Computed values

Within DFT (LDA), Heusler MnCo2Ge is found to have a magnetic moment per atom of 1.25 μB/atom. In the lab, MnCo2Ge (Fm-3m) shows a saturation moment per atom of 1.27 μB (low temperature compared to Tc, SQUID magnetometry).

Within PBEsol+U, Dy2VAsO8 (I-4m2, No. 119) (1/1 SL) is found to have a magnetic moment per atom of 0.83 μB/atom.

Within DFT-PBEsol, CoRuNiAl (P4/nmm, No. 129) (1/1 SL) is found to have a magnetic moment per atom of 0.40 μB/atom.

FeReAu2Ga4 (Pmm2, No. 25) (1/1 SL) was studied in HISS, where its magnetic moment per atom equals 0.28 μB/atom.

Within HISS, Au2MnRhS4 (P2/c, No. 13) (2/2 SL) (remark: doubtful: the cell isn't fully relaxed) is found to have a magnetic moment per atom of 0.50 μB/atom.

Within WC, ScTiGa (P4/nmm, No. 129) is found to have a magnetic moment per atom of 0.09 μB/atom.

L10 NiPt (P4/mmm, No. 123) was studied in DFT (r2SCAN), where its magnetic moment per atom equals 0.62 μB/atom. As measured, Ni0.5Pt0.5 (alloy, Fm-3m) has a saturation moment per atom of 0.22 μB (average moment per atom).

Eu2Li2Te2HF (P-4m2, No. 115) (1/1 SL) was studied in PBEsol+U, where its magnetic moment per atom equals 1.75 μB/atom.

Within HISS, Sr2FeCuO4 (C2/m, No. 12) (2/2 SL) (remark: not the ground state) is found to have a magnetic moment per atom of 0.38 μB/atom.

Within DFT (r2SCAN), CoAu2Ni2 (I4mm, No. 107) is found to have a magnetic moment per atom of 0.60 μB/atom.

Within DFT-PBEsol, NdPt2Ge2 (I4/mmm, No. 139) is found to have a magnetic moment per atom of 0.71 μB/atom.

Mn2FeIr2CoAlGa (P-4m2) (2 + 2 superlattice) was studied in r²SCAN+rVV10, where its magnetic moment per atom equals 1.39 μB/atom.

CaMnO2 (P4/mmm, No. 123) (1/1 SL) was studied in hybrid DFT (HSE06) (remark: not the ground state), where its magnetic moment per atom equals 1.25 μB/atom.

LaYMnRh2 (Pmmm, No. 47) (1/1 SL) was studied in DFT-PBEsol, where its magnetic moment per atom equals 0.71 μB/atom.

MgMnW2O8 (P-1) (2 + 2 superlattice) was studied in optB88-vdW (remark: not the ground state), where its magnetic moment per atom equals 0.42 μB/atom.

Na2TiCrSe4 (P2/m, No. 10) was studied in LAK, where its magnetic moment per atom equals 0.50 μB/atom.

Sc2Ti2GaGe (P4mm, No. 99) (1/1 SL) was studied in DFT-PBEsol, where its magnetic moment per atom equals 0.07 μB/atom.

neodymium(III) oxide (Nd2O3) (P-3m1, No. 164) was studied in WC, where its magnetic moment per atom equals 1.20 μB/atom.

Within DFT (r2SCAN), WPtRhCo (Pma2, No. 28) (2/2 SL) is found to have a magnetic moment per atom of 0.35 μB/atom.

Within HSEsol, CrHfN2 (I41/amd, No. 141) is found to have a magnetic moment per atom of 0.71 μB/atom.

FeNi4Pt (Amm2, No. 38) was studied in GAM, where its magnetic moment per atom equals 1.02 μB/atom.

Ir3Co (I4/mmm, No. 139) was studied in hybrid DFT (HSE06), where its magnetic moment per atom equals 0.69 μB/atom.

Sc4Os3Ru3Co2 (R-3m, No. 166) (1/1 SL) was studied in DFT (LDA), where its magnetic moment per atom equals 0.02 μB/atom.

A nanosheet of chromium sulfide chloride (CrSCl) (two monolayers stacked with a 180° twist, chlorine above chromium) was studied in LAK, where its magnetic moment per atom equals 1.00 μB/atom.

CaCoAuGe2 (I-4m2, No. 119) was studied in DFT (r2SCAN), where its magnetic moment per atom equals 0.33 μB/atom.

Cs2MoI6 (P-3m1, No. 164) was studied in DFT-PBEsol, where its magnetic moment per atom equals 0.22 μB/atom.

Ni3Li (Pm-3m, No. 221) was studied in SCAN+rVV10, where its magnetic moment per atom equals 0.40 μB/atom.

Within DFT-PBEsol, Ru6Co4CuNi (P3m1, No. 156) (1/1 SL) is found to have a magnetic moment per atom of 0.57 μB/atom.

Co4PtNi (P6/mmm, No. 191) was studied in r²SCAN-L, where its magnetic moment per atom equals 1.37 μB/atom.

NbIrCo2 (Ama2, No. 40) was studied in DFT (LDA), where its magnetic moment per atom equals 0.00 μB/atom.

triiron silicide (Fe3Si) (Pm-3n, No. 223) was studied in DFT (LDA), where its magnetic moment per atom equals 1.33 μB/atom. Experiment gives Fe3Si (Fm-3m) a saturation moment per atom of 1.2 μB (saturation magnetization).

Within BLYP, Hf4MnFe3 (P4/mmm, No. 123) is found to have a magnetic moment per atom of 0.00 μB/atom.